monoclinic SrGa4O7 (C2/c) | r2SCAN | volume 14.2 A^3/atom [measured: volume = 14.11 Å³/atom (diffraction)]
orthorhombic perovskite samarium scandate | HSE06 (remark: 4f moments left out) | magnetic moment per atom 0.00 Bohr magnetons per atom
Zr3AlO (Cmcm) | anisotropic Eliashberg theory in r2SCAN | r2SCAN superconducting critical temperature from the anisotropic Eliashberg equations with any spin–orbit coupling (SOC) correction applied 0.5 K
orthorhombic ThFe2Al10 (Cmcm) | r2SCAN | current spin polarisation (positive for majority spin) 0.00 % | minimum plasma energy ħω_p over all directions 1.77 eV | intraband plasma frequency maximised over crystal directions 2.20 eV | resistivity × mean free path (ρλ) 44.3 10⁻¹⁶ Ω m² | resistivity times electron mean free path along the axis where the product is smallest 36.9 10⁻¹⁶ Ω m² | ρλ figure of merit along the least favorable axis 57.6 10⁻¹⁶ Ω m²